First-principles data

BEEF-vdW gives ordered Sn0.1Ge0.3Si0.6 (R3m) a calculated largest eigenvalue gap in the neighborhood of the Fermi level of 0.225 eV and a calculated electronic gap between occupied and empty levels of 0.225 eV. HSE06 gives In substituting for Pb in PbCd2Te3 (Pmn21) (1 in 4) a calculated largest eigenvalue gap in the neighborhood of the Fermi level of 0.614 eV and a calculated electronic gap between occupied and empty levels of 0.000 eV. r²SCANh gives Na6Ag6Mn6Te11S (P31m) (remark: not the ground state) a calculated largest eigenvalue gap in the neighborhood of the Fermi level of 1.337 eV, a calculated electronic gap between occupied and empty levels of 1.337 eV and a largest atomic spin magnetic moment of 4.625 μB. CAM-B3LYP predicts that SrLa2SnO6 (P21/c) has a calculated largest eigenvalue gap in the neighborhood of the Fermi level of 6.418 eV and a calculated electronic gap between occupied and empty levels of 6.418 eV. DD-r²SCANH predicts that S substituting for O (next to 2 Ti) in BaTiO3 (Amm2) (1 in 24) has a calculated largest eigenvalue gap in the neighborhood of the Fermi level of 4.006 eV and a calculated electronic gap between occupied and empty levels of 4.006 eV. Experiment gives BaTiO3 (perovskite) a band gap of 3.2 eV (approximate, undoped). HSE06 gives a germanium substitutional on oxygen (site 2 of 3) in theta-alumina (1/36 substitution) a calculated largest eigenvalue gap in the neighborhood of the Fermi level of 2.409 eV, a calculated electronic gap between occupied and empty levels of 1.688 eV, a total spin magnetic moment of the cell of 2 μB and a largest atomic spin magnetic moment of 0.544 μB. In experiments on undoped Al2O3 (θ, C2/m), the band gap is 7.4 eV. PBEsol predicts that Te substituting for Cl (next to 1 Mn) in Fr2MnCl4 (I4/mmm) (1 in 16) has a calculated largest eigenvalue gap in the neighborhood of the Fermi level of 0.957 eV and a calculated electronic gap between occupied and empty levels of 0.306 eV. HSE06 predicts that a selenium substitutional on chlorine (site 2 of 4) in silver chloride (AgCl) (R3m) (1/16 substitution) has a calculated largest eigenvalue gap in the neighborhood of the Fermi level of 1.687 eV, a calculated electronic gap between occupied and empty levels of 0.000 eV and a largest atomic spin magnetic moment of 0.345 μB. Experiment gives undoped AgCl (Fm-3m) a band gap of 3.25 eV. HSE06 gives a chlorine substitutional on bromine in Br2I4PtRb2 (I4/mmm) (1/8 substitution) a calculated largest eigenvalue gap in the neighborhood of the Fermi level of 1.226 eV and a calculated electronic gap between occupied and empty levels of 1.226 eV. r2SCAN predicts that a neutral Te-on-Sr antisite (next to 2 Ge, 3 I and 1 Te) in Sr4GeTeI2 (P2/m) (32-atom cell) has a calculated largest eigenvalue gap in the neighborhood of the Fermi level of 0.646 eV and a calculated electronic gap between occupied and empty levels of 0.646 eV. HSE06 predicts that N substituting for C in YAlCO (R-3m) (1 in 8) has a calculated largest eigenvalue gap in the neighborhood of the Fermi level of 1.057 eV and a calculated electronic gap between occupied and empty levels of 0.000 eV. HSE06 gives a neutral missing oxygen atom (site 1 of 3) in Mg2O3Zn (Ama2) (periodic cell with 24 atoms) a calculated largest eigenvalue gap in the neighborhood of the Fermi level of 3.255 eV and a calculated electronic gap between occupied and empty levels of 3.255 eV. B3LYP predicts that Al2B3GaN6 (P31m) has a calculated largest eigenvalue gap in the neighborhood of the Fermi level of 5.952 eV and a calculated electronic gap between occupied and empty levels of 5.952 eV. HSE06 gives a neutral Sb vacancy (next to 4 Ga) in Ga2Al3Sb5 (I-4m2) (30-atom cell) a calculated largest eigenvalue gap in the neighborhood of the Fermi level of 0.343 eV and a calculated electronic gap between occupied and empty levels of 0.000 eV. HSE06+D3(BJ) predicts that AsCuSe2 (Pnma) has a calculated largest eigenvalue gap in the neighborhood of the Fermi level of 1.200 eV and a calculated electronic gap between occupied and empty levels of 1.200 eV. r2SCAN predicts that CASN (CaAlSiN3) (P2_1) has a calculated largest eigenvalue gap in the neighborhood of the Fermi level of 3.828 eV and a calculated electronic gap between occupied and empty levels of 3.828 eV. In experiments on CaAlSiN3 (alloy, Cmc21), the band gap is 5.0 eV.